Crystal; Symmetry; System; experiment; Functional; Result
trigonal Ca₄Zn₂Sb₂Te₃; P3̄m1, No. 164; -; -; r²SCAN+rVV10; "crystallographic density Dx 4.81 g/cm³; cohesive energy 3.60 eV atom⁻¹"
tetragonal TlInGe₄Se₆S₄; I4̄, No. 82; -; -; r²SCAN+rVV10; total magnetic moment per atom 0.00 μB/atom
half-Heusler TiFeSb; -; -; -; r2SCAN; "maximum local moment m_max 2.04 μB; saturation magnetization 0.21 T; magnitude of the spin polarization at the Fermi level 84 %"
tetragonal SrRuSb; P4/nmm, No. 129; -; -; r²SCAN+rVV10; volume per atom 24.9 A^3/atom
tetragonal Ba₂Sc₂O₅(102) slab; P4/mmm, No. 123; -; -; PBEsol; surface energy σ 0.59 J/m^2
RbKCuP; Pbcm; -; -; HSE06; "calculated direct gap Eg^dir 1.92 eV; bandgap calculated with spin–orbit coupling (SOC) 1.92 eV"
tetragonal Co₃RuPd₂; P4/mmm, No. 123; -; -; r2SCAN; "maximum local moment m_max 2.20 μB; saturation magnetization 1.12 T; magnitude of the spin polarization at the Fermi level 15 %; FM stabilisation energy against the most favourable competing order 15 meV per magnetic atom"
monoclinic KY₄Th₃As₆Te₂; P2/m, No. 10; -; -; r2SCAN; incompressibility 67 GPa
orthorhombic ZrSn₂N₄; Imma, No. 74; -; -; r²SCAN+rVV10; formation energy per atom -0.56 eV atom⁻¹
orthorhombic CoNi₃(110) slab; Cmmm, No. 65; -; -; RPBE; DFT (RPBE) adsorption energy for O* 0.08 eV
monoclinic ordered Ba₀.₂Sr₀.₈Te; C2/m, No. 12; -; -; HSE06; "calculated direct gap Eg^dir 2.92 eV; bandgap calculated with spin–orbit coupling (SOC) 2.12 eV; crystallographic density Dx 4.83 g/cm³; energy relative to competing phases 6 meV per atom"
RbUO3; Pm-3m; -; formation enthalpy -1521 kJ/mol (298.15 K, solution calorimetry); r2SCAN; formation energy per atom -3.18 eV atom⁻¹
triclinic CsSr₃Mg₇Al₉N₁₆; P1, No. 1; -; -; r2SCAN; incompressibility 136 GPa
hexagonal NpB₂; P6/mmm, No. 191; -; -; r2SCAN; formation energy per atom -0.55 eV atom⁻¹
orthorhombic NbInB; Cmcm, No. 63; -; -; r²SCAN+rVV10; volume per atom 15.8 A^3/atom
rhombohedral Au; R3̄c, No. 167; -; -; r²SCAN+rVV10; formation energy per atom 0.05 eV atom⁻¹
orthorhombic Ca₂IrN; Cmcm, No. 63; -; -; LDA; formation energy per atom -0.54 eV atom⁻¹
orthorhombic InGa₂AlO₆; Pna2₁, No. 33; -; -; r2SCAN; calculated VBM–CBM gap 3.10 eV
chrysoberyl (BeAl₂O₄); -; ion: O, by: vacancy, directions: 1; -; a learned potential (on structures that it relaxed and DFT didn't); O vacancy migration barrier along the lowest-energy path (machine-learning potential) 1.85 eV
orthorhombic Y₂ZnTe₄; Pnma, No. 62; -; -; r²SCAN+rVV10; "shear modulus G 19 GPa; modulus of elasticity 50 GPa"
rhombohedral Ba₃Sr₉Bi₄Br₁₂; R3̄m, No. 166; -; -; HSE06; "calculated direct gap Eg^dir 1.95 eV; bandgap calculated with spin–orbit coupling (SOC) 1.47 eV; crystallographic density Dx 4.36 g/cm³; energy relative to competing phases 41 meV per atom"
W2Co3Si; P63/mmc; (21-30) surface, no spin; -; PBEsol; surface energy σ 3.39 J/m^2
monoclinic As₂Se₂S(201) slab; C2/m, No. 12; -; -; r²SCAN+rVV10; surface energy σ 0.20 J/m^2
orthorhombic ordered CuI₀.₅Br₁.₅(011) slab; Imm2, No. 44; -; -; r2SCAN; surface energy σ 0.05 J/m^2